Simulation summary

1. YHTe (P63/mmc): DFT (PBE) atomic volume 19.7 Å3/atom
2. Rb2PdCr9S16 (P1): DFT (r2SCAN) atomic volume 19.0 Å3/atom
3. ScAl3C2O2 (P3m1): r2SCAN+rVV10 atomic volume 11.5 Å3/atom
4. orthorhombic BOF (boron oxyfluoride) (Pca2<sub>1</sub>): r2SCAN+D4 atomic volume 9.2 Å3/atom
5. orthorhombic Mn<sub>2</sub>LaRaO<sub>5</sub> (Pmc2<sub>1</sub>): DFT (r2SCAN) atomic volume 14.2 Å3/atom
6. orthorhombic Lu<sub>2</sub>LiKO<sub>4</sub> (Amm2): r2SCANh atomic volume 14.1 Å3/atom
7. tetragonal KBC<sub>2</sub>N<sub>4</sub> (I-42d): DFT (r2SCAN) atomic volume 13.9 Å3/atom
8. GaPO4 (C2221): DFT (PBE) atomic volume 15.0 Å3/atom; vs expt.: volume = 13.89 Å³/atom (diffraction)
9. CsCr3As3 (P21/m): r2SCAN+rVV10 atomic volume 24.5 Å3/atom
10. tetragonal Os<sub>2</sub>NbLu (P4/mmm): DFT (r2SCAN) atomic volume 17.2 Å3/atom
11. tetragonal Sn<sub>4</sub>BaK<sub>2</sub> (I4<sub>1</sub>md): DFT (PBE) atomic volume 42.7 Å3/atom
12. monoclinic Ga<sub>2</sub>Si<sub>2</sub>O<sub>7</sub> (C2/m), no spin: DFT (r2SCAN) atomic volume 10.4 Å3/atom
13. rhombohedral NiAgF<sub>3</sub> (R-3c): DFT (r2SCAN) atomic volume 12.0 Å3/atom
14. hexagonal Ni<sub>3</sub>Sr<sub>2</sub>Na (P6<sub>3</sub>/mmc): DFT (r2SCAN) atomic volume 28.1 Å3/atom
15. PClF4 (Cmcm): r2SCAN+D4 atomic volume 16.5 Å3/atom
16. cubic InPt<sub>4</sub>Gd (F-43m): DFT (PBE) atomic volume 18.8 Å3/atom
17. LuZnF5 (I-4m2): hybrid DFT (HSE06) atomic volume 17.4 Å3/atom
18. orthorhombic CrHfSi (Pnma): DFT (r2SCAN) atomic volume 15.8 Å3/atom
19. orthorhombic CrTaB<sub>3</sub> (Cmcm), no spin: DFT (PBE) atomic volume 9.0 Å3/atom
20. orthorhombic BiPtK (Pnma), no spin: DFT (r2SCAN) atomic volume 26.4 Å3/atom
21. tetragonal CaCsAs (P4/nmm): r2SCAN+rVV10 atomic volume 36.3 Å3/atom
22. MgRhIn2 (Cmcm): DFT (r2SCAN) atomic volume 20.1 Å3/atom
23. orthorhombic VAs (vanadium arsenide) (Cmcm): DFT (r2SCAN) atomic volume 16.4 Å3/atom
24. CeSiO4 (I41/amd): r2SCAN+U atomic volume 12.7 Å3/atom; vs expt.: volume = 12.49 Å³/atom (diffraction)
25. monoclinic Cu<sub>3</sub>KS<sub>2</sub> (C2/m): DFT (r2SCAN) atomic volume 17.8 Å3/atom; vs expt.: volume = 18.23 Å³/atom (diffraction)
26. orthorhombic Ni<sub>3</sub>Th<sub>2</sub>Si<sub>2</sub> (Cmcm): DFT (r2SCAN) atomic volume 17.9 Å3/atom
27. rhombohedral RhGdF<sub>6</sub> (R-3): DFT (r2SCAN) atomic volume 14.9 Å3/atom
28. tetragonal Be<sub>2</sub>Hf<sub>5</sub>P (I4/mcm): DFT (r2SCAN) atomic volume 17.2 Å3/atom
29. Cs3LiAu4 (Pmmn): DFT (r2SCAN) atomic volume 37.2 Å3/atom
30. rhombohedral Rb<sub>2</sub>Mn<sub>2</sub>O<sub>9</sub>Se<sub>2</sub> (R3m): PBE+U atomic volume 15.6 Å3/atom
31. monoclinic Lu<sub>2</sub>TlCsSe<sub>4</sub> (P2/m): HSEsol atomic volume 28.8 Å3/atom
32. rhombohedral CO<sub>2</sub>Cl<sub>2</sub> (R-3m): r2SCAN+D4 atomic volume 20.4 Å3/atom